Computed values

| Compound | Space group | System | Method | Remark | Result | measured |
|---|---|---|---|---|---|---|
| Sc3InAlN5 | C2/c | - | r2SCAN+rVV10 | - | mean electron effective mass 0.65 m_e | - |
| KYMn₂O₆ | P6̄m2 | - | DFT-PBE | - | volume 12.0 Å³/atom | - |
| Sc₂BiNiO₆ | R3 | - | MACE-MPA-0 (machine-learned potential) | - | bulk modulus 153 GPa | - |
| BiSbSTe₂ | - | ultrathin sheet | DFT-PBEsol | doubtful | ionization energy 5.16 eV | - |
| rutile GeO2 | P42/mnm | - | PBE+D3(BJ) | - | shear modulus (Hill average) 126.2 GPa; Young's modulus (Hill average) 317.0 GPa; elastic constant C11 273.4 GPa; elastic constant C12 163.7 GPa; elastic constant C13 155.8 GPa | shear modulus = 150.9 GPa (rutile, 293 K, Hill average of single-crystal elastic constants, ultrasonic pulse), Young's modulus = 378 GPa (tetragonal), C11 = 337.2 GPa (single crystal, ultrasonics), C12 = 188.2 GPa (single crystal, ultrasonics), C13 = 187.4 GPa (rutile structure, 298 K) |
| monoclinic yttrium niobate | - | +2.25% uniaxial strain along [001] | DFT-PBEsol | without LO-TO splitting | highest zone-center phonon frequency 788 cm-1 | unstrained YNbO4 (M fergusonite (monoclinic), C2/c): highest zone-centre phonon = 832 cm⁻¹ (Raman-active modes only, Raman spectroscopy) |
| SnSiO₄ | C2 | - | DFT-PBE | - | calculated band gap 2.86 eV | - |
| Ga₃Al₃N₅Sb | Cm | - | PET-OMAD-S (machine-learned potential) | - | shear modulus (Hill average) 70.26 GPa; Young's modulus (Hill average) 178.1 GPa | - |